{"formula": "tetragonal CaCu4Zn4 intermetallic", "sg": "No. 87", "xc": "PBEsol", "remark": "doubtful: the cell is unstable against strain in DFT", "elastic constant C11 [GPa]": 70.80, "elastic constant C12 [GPa]": 96.02, "elastic constant C13 [GPa]": 39.57, "elastic constant C33 [GPa]": 176.4, "elastic constant C44 [GPa]": 17.10}
{"formula": "Fr5AgSb2", "sg": "R-3m", "case": "Sn substituting for Sb, 1 in 8", "xc": "Hartree-Fock", "total spin magnetic moment of the cell [μ_B]": 1, "maximum spin magnetic moment on a single atom [μ_B]": 0.293}
{"formula": "trigonal PdNi3In6 intermetallic", "sg": "No. 156", "xc": "r2SCAN", "near-Fermi-level density of states (DOS, window half-width ≈ 0.2 eV) [states/eV per atom]": 0.314}
{"formula": "tetragonal ordered Zr0.5Ti0.5Fe", "sg": "No. 123", "case": "Mg_Ti defect, 1 of 8 replaced", "xc": "HSE06", "near-Fermi-level density of states (DOS, window half-width ≈ 0.4 eV) [states/eV per atom]": 0.167}
{"formula": "rhombohedral Nb7Rh intermetallic", "sg": "No. 166", "case": "neutral Va_Rh defect, periodic cell with 32 atoms", "xc": "LDA", "near-Fermi-level density of states (DOS, window half-width ≈ 0.4 eV) [states/eV per atom]": 1.005}
{"formula": "tetragonal potassium calcium phosphide KCaP", "sg": "No. 129", "xc": "PBEsol", "cell volume per atom [Å3/atom]": 30.3}
{"formula": "LaTa2Ir2", "sg": "I4/mmm", "case": "neutral La-on-Ta antisite, 25-atom cell", "xc": "HSE06", "near-Fermi-level density of states (DOS, window half-width ≈ 0.4 eV) [states/eV per atom]": 0.482}
{"formula": "tetragonal PtAgCu6 intermetallic", "sg": "No. 123", "case": "neutral Va_Cu defect (next to 4 Ag and 8 Cu), pure-element reservoirs, 32-atom supercell", "xc": "PET-MAD-S 1.6 (machine-learned potential)", "formation energy E_f [eV]": 0.85}
{"formula": "tetragonal Hf12ZrAl3 intermetallic", "sg": "No. 123", "case": "neutral Al_Hf defect (site 4 of 5), periodic cell with 32 atoms", "xc": "r2SCAN", "average outward breathing displacement of the defect's nearest neighbours [angstrom]": -0.027, "largest host-atom relaxation distance [angstrom]": 0.109}
{"formula": "Ta5GaSi2", "sg": "Fmmm", "case": "Zn substituting for Ga, 1 in 4", "xc": "r²SCAN+SOC", "remark": "doubtful: it includes the strain energy of another functional's geometry", "energy of substitution [eV]": 0.91}
{"formula": "monoclinic Mg2Pd5Ag4Au intermetallic", "sg": "No. 8", "xc": "vdW-DF-C09", "remark": "doubtful: it includes the strain energy of another functional's geometry", "ΔH_mix relative to Mg2Pd5Au5 (C2/m) and Mg2Pd5Ag5 (C2/m) [meV atom⁻¹]": -4.981}
{"formula": "Sn7Ge6Si3", "sg": "Pm", "case": "neutral Ge vacancy (site 4 of 6), 32-atom cell, from the pure elements", "xc": "BEEF-vdW", "remark": "doubtful: it includes the strain energy of another functional's geometry", "formation energy E_f [eV]": -0.07}
{"formula": "tetragonal Ca2ScPd3 intermetallic", "sg": "No. 123", "case": "(110) face, 9.5 Å thick film", "xc": "r2SCAN", "vacuum work function [eV]": 3.10}
{"formula": "Co5Si", "sg": "P4/mmm", "case": "(101) surface, 5.0 Å film", "xc": "HSE06", "near-Fermi-level density of states (DOS, window half-width ≈ 0.2 eV) [states/eV per atom]": 0.238, "spin polarization ratio near the Fermi energy [%]": 29.10, "maximum spin magnetic moment on a single atom [μ_B]": 2.105}
{"formula": "monoclinic Bi2Sb4STe8", "sg": "No. 8", "xc": "r²SCAN+rVV10", "calculated lowest direct band-gap energy E_dir [eV]": 0.305}
{"formula": "triclinic tantalum rhenium silicide Ta9Re2Si16", "sg": "No. 1", "case": "dopants close together", "xc": "HSE06", "remark": "doubtful: it includes the strain energy of another functional's geometry", "pair interaction energy (negative = attractive) [eV]": -1.524}
{"formula": "MgZn3Te4", "sg": "P3m1", "case": "(11-20) surface, 6.5 Å film", "xc": "r2SCAN", "calculated band gap E_g [eV]": 2.51, "expt.": "bulk MgZn3Te4 (alloy, F-43m): band gap = 2.4 eV (UV-vis-NIR transmittance)"}
{"formula": "RuIr3Co intermetallic", "case": "slab cut parallel to the (001) plane, ~10 Å thick, indexed on the ordered crystal's axes", "xc": "PBEsol+DMFT", "long-time d-shell moment in the paramagnet (maximum over sites) [μ_B]": 0.539, "largest instantaneous d-shell magnetic moment [μ_B]": 1.637, "quasiparticle mass renormalization": 1.387}
{"formula": "hexagonal SnNb4C2S", "sg": "No. 187", "xc": "r2SCAN", "unit-cell parameter a [angstrom]": 3.299, "c lattice constant [angstrom]": 12.64, "D_calc [g/cm3]": 7.618, "average nearest-neighbour interatomic distance [angstrom]": 2.350, "shortest interatomic contact [angstrom]": 2.188}
{"formula": "tetragonal ZnCa2NSb", "sg": "No. 123", "xc": "r2SCAN", "near-Fermi-level density of states (DOS, window half-width ≈ 0.4 eV) [states/eV per atom]": 0.104}
{"formula": "tetragonal GaAlY4Ca2O2", "sg": "No. 139", "xc": "r2SCAN", "calculated band gap E_g [eV]": 0.00}
{"formula": "hexagonal NiSn3 intermetallic", "sg": "No. 176", "case": "(0001) face, 5.9 Å thick film", "xc": "r2SCAN", "calculated band gap E_g [eV]": 0.00}
{"formula": "Ba2LuScAu2Te6", "sg": "C2/m", "xc": "r²SCAN0", "cell volume per atom [Å3/atom]": 31.0}
{"formula": "tetragonal ordered W2.5Mo0.5Al", "sg": "No. 115", "case": "neutral Va_Mo defect, periodic cell with 32 atoms", "xc": "HSE06", "near-Fermi-level density of states (DOS, window half-width ≈ 0.4 eV) [states/eV per atom]": 0.356}